Simulation summary

formula	space group	system	method	remark	result	experimental value
Mg2La2Pd	I4/mmm, No. 139	-	DFT (r2SCAN)	doubtful	DOS within ~0.2 eV of EF 0.744 states/eV per atom	-
Ta2CuAl5	P4/mmm, No. 123	cell parameters taken from Mo2CuAl5	DFT (r2SCAN)	-	DOS within ~0.2 eV of EF 0.518 states/eV per atom	-
Ti5Nb3	P4/mmm	-	r2SCAN+D3(BJ)-ATM	-	DOS within ~0.2 eV of EF 1.678 states/eV per atom	-
NiSi2 (nickel disilicide)	Fm-3m, No. 225	+1% equibiaxial strain in (001)	r2SCAN+rVV10	-	DOS within ~0.2 eV of EF 0.273 states/eV per atom; average electron speed at the Fermi level 6.592 10⁵ m/s; ħω_p (directional average) 5.320 eV; basal-plane Drude plasma energy ħω_p 5.370 eV; bare c-axis plasma frequency ωp,c 5.220 eV; direction-averaged ρλ 14.01 10⁻¹⁶ Ω m²	unstrained NiSi2 (Fm-3m): plasma energy = 4.6 eV (Drude fit to optical constants); unstrained NiSi2 (Fm-3m): plasma energy = 4.6 eV
Y2ZrAl6	P6/mmm, No. 191	cell parameters taken from Sc2ZrAl6	WC	-	DOS within ~0.2 eV of EF 0.311 states/eV per atom	-
B2 CoFe	-	-	r2SCAN+rVV10	-	DOS within ~0.2 eV of EF 0.345 states/eV per atom; average electron speed at the Fermi level 6.648 10⁵ m/s; spin polarization ratio near the Fermi energy -25.54 %; largest local magnetic moment (spin contribution) 3.084 μB	ordered moment = 2.8 μB (for Fe, ordered alloy, approximate, neutron diffraction and magnetization)
omega-elemental iron	P6/mmm, No. 191	-	DFT (r2SCAN)	-	DOS within ~0.2 eV of EF 0.652 states/eV per atom; average electron speed at the Fermi level 4.561 10⁵ m/s; spin polarization ratio near the Fermi energy -59.76 %; largest local magnetic moment (spin contribution) 2.961 μB	Fe (γ, Fm-3m): ordered moment = 0.7 μB (for Fe, neutron diffraction)
SrCaPd2Zn	Imm2, No. 44	-	DFT (PBEsol)	-	DOS within ~0.2 eV of EF 0.414 states/eV per atom; Voigt–Reuss–Hill shear modulus 28.32 GPa; polycrystalline Young's modulus (Hill) 74.08 GPa; ν (Hill average) 0.308; longitudinal acoustic velocity (polycrystalline average) 4.078 km/s; speed of sound (shear waves, polycrystal) 2.147 km/s	-
GaAlNAs	P2221, No. 17	+1% equibiaxial strain in (010)	DFT (PBEsol)	doubtful: the average over energy may be far from the value at the Fermi level itself, and can even change the other way	DOS within ~0.2 eV of EF 0.181 states/eV per atom	-
CoInSi	P21/m, No. 11	-	r2SCAN+rVV10	-	DOS within ~0.2 eV of EF 0.514 states/eV per atom	-
WTi5	R32, No. 155	-	PBEsol+SOC	-	DOS within ~0.2 eV of EF 1.348 states/eV per atom	-
BaMg2Si2	I4/mmm, No. 139	-	DFT (r2SCAN)	-	DOS within ~0.2 eV of EF 0.167 states/eV per atom; basal-plane Drude plasma energy ħω_p 2.086 eV; direction-averaged ρλ 66.26 10⁻¹⁶ Ω m²; basal-plane ρλ 60.70 10⁻¹⁶ Ω m²	-
TiRhPtAu	Pmmm, No. 47	-	DFT (r2SCAN)	doubtful: the average over energy may be far from the value at the Fermi level itself, and can even change the other way	DOS within ~0.2 eV of EF 0.343 states/eV per atom	-
CaLaCoCu	Amm2, No. 38	cell parameters taken from CaLaIrCu	hybrid DFT (HSE06)	-	DOS within ~0.2 eV of EF 0.611 states/eV per atom; average electron speed at the Fermi level 3.800 10⁵ m/s	-
ScMnAsO	P4/nmm, No. 129	+1% equibiaxial strain in (001)	optB88-vdW	-	DOS within ~0.2 eV of EF 0.388 states/eV per atom; spin polarization ratio near the Fermi energy -43.50 %; largest local magnetic moment (spin contribution) 1.762 μB; elastic strain energy 2.026 meV per atom; avg. in-plane stress (+ = tension) 1.952 GPa	-
Mo3Cr	Pm-3n, No. 223	-	rMS-RPBEl	-	DOS within ~0.2 eV of EF 0.582 states/eV per atom	-